First-principles data

| Formula | Space group | experiment | Theory | Result |
|---|---|---|---|---|
| Li4RhSnO6 | C2 | - | r²SCAN | mean atoms-in-molecules (AIM) basin volume for Li 3.0 Å^3; mean atoms-in-molecules (AIM) basin volume for Rh 10.7 Å^3; mean atoms-in-molecules (AIM) basin volume for Sn 9.7 Å^3; mean atoms-in-molecules (AIM) basin volume for O 13.6 Å^3 |
| CuHf4Ni3 | Pmm2 | - | r²SCAN | shortest Ni–Cu bond length 2.58 Å; shortest Ni–Ni bond length 2.62 Å; shortest Hf–Ni bond length 2.65 Å; shortest Hf–Cu bond length 2.67 Å |
| Ir3Mg2Zr2 | R-3m | - | r²SCAN | real permittivity ε′ at 633 nm -2.0; optical dielectric constant (imaginary part, 633 nm) 18 |
| Br6PbPmTl | P-31c | - | r2SCAN+rVV10 | in-plane (ab) hole effective mass 0.90 m₀; hole effective mass along c 1.4 m₀ |
| Be2CuGaSe4 | I-42m | - | r²SCAN | calculated slope of the minimum direct gap vs. ln(V/V0) -5.38 eV; bulk modulus (K) 75.4 GPa |
| Co2InNp2 | P4/mbm | - | r²SCAN | absolute value of eQV_zz/h at the indium nucleus 152 MHz; highest pure quadrupole resonance frequency of indium 25.4 MHz |
| VCl2F | C2/m | - | r2SCAN+U+rVV10 | electron effective mass along b 5.5 m₀; electron effective mass at 14° from the c axis 7.0 m₀; electron effective mass at 14° from the normal to the bc plane 48 m₀ |
| RbYCoCl6 | C2 | - | r2SCAN+U+rVV10 | calculated bandgap energy 3.52 eV |
| HfRuAl | P-62m | - | r²SCAN | N(EF) 0.66 per eV per atom |
| CuPd3Si4Y2 | P-4m2 | - | r²SCAN | bulk modulus B 138 GPa |
| AgBr6CsPt | P312 | - | r2SCAN+rVV10 | mean atomic volume 36.7 Å³/atom |
| C6H7Cl2N | P-1 | - | r2SCAN+rVV10 | second-order elastic constant C24 5.0 GPa; second-order elastic constant C25 -2.0 GPa; second-order elastic constant C26 3.1 GPa; second-order elastic constant C34 11.9 GPa; second-order elastic constant C35 -5.5 GPa; second-order elastic constant C36 1.0 GPa |
| Mn2O14RaSi4Sr2 | C2 | - | r2SCAN+U | valence band edge splitting ΔEv between spin channels 0.67 eV; opposite-spin conduction band edge above the CBM 1.84 eV |
| CuLa2MnN | P4/mmm | - | r²SCAN | electric field gradient (EFG) Vzz at lanthanum nuclei -23.8 ×10²¹ V/m²; EFG asymmetry parameter η at the La site 0.02; absolute value of eQV_zz/h at the lanthanum nucleus 118 MHz; highest pure quadrupole resonance frequency of lanthanum 25.4 MHz; electric field gradient (EFG) Vzz at manganese nuclei -16.2 ×10²¹ V/m²; EFG asymmetry parameter η at the Mn site 0.00 |
| AuFeZn6 | P4/mmm | - | r²SCAN | worst-axis resistivity scaling figure of merit ρ0 × λ 24.1 ×10⁻¹⁶ Ω m² |
| PdGe3Te4 | Imm2 | - | HSE06 | calculated bandgap energy 0.00 eV |
| BHf4Te5 | C2/m | - | r2SCAN+rVV10 | interband part of Im ε(ω) at a photon energy of 0.5 eV 29; interband part of Im ε(ω) at a photon energy of 0.75 eV 18; interband part of Im ε(ω) at a photon energy of 1 eV 15; interband part of Im ε(ω) at a photon energy of 1.25 eV 13; interband part of Im ε(ω) at a photon energy of 1.5 eV 11; interband part of Im ε(ω) at a photon energy of 2 eV 9.1 |
| Ac2BrNO | I-4m2 | - | r2SCAN+rVV10 shifted to the HSE06 gap | calculated absorption onset relative to the band gap 0.91 eV; direct absorption edge (α = 10 μm⁻¹) 3.88 eV; linear absorption coefficient (direct transitions, 589 nm) 0.00 per μm; limiting efficiency of a 0.5-micrometre-thick solar cell based on the direct absorption spectrum 5.5 % |
| CaSc4Zn5 | P4/mmm | - | r²SCAN | electric field gradient (EFG) Vzz at calcium nuclei -2.14 ×10²¹ V/m²; EFG asymmetry parameter η at the Ca site 0.00; absolute value of eQV_zz/h at the calcium nucleus 2.11 MHz; highest pure quadrupole resonance frequency of calcium 0.451 MHz |
| Al2Ga5Mg2 | P-1 | - | r²SCAN | unscreened plasma energy of the conduction electrons 7.94 eV; lowest principal unscreened plasma frequency 5.90 eV; position of the lowest plasmon resonance 13.58 eV; plasmonic figure of merit −ε′/ε″ at 633 nm 1.0; solar absorptance of an opaque sample 19 %; T_vis of a 10 nm film 13 % |
| F2O4V3 | P-1 | - | r2SCAN+U | average electron effective mass 3.20 m₀ |
| perovskite cupric selenite | - | saturation moment per atom 0.16 μB (powder, SQUID magnetometry in 1 T) | r²SCAN | net magnetization 0.20 T |
| CFLa | C2/m | - | r²SCAN | calculated bandgap energy 0.00 eV |
| V2Pd8Sn | C2/m | - | r²SCAN | mean atomic volume 15.2 Å³/atom |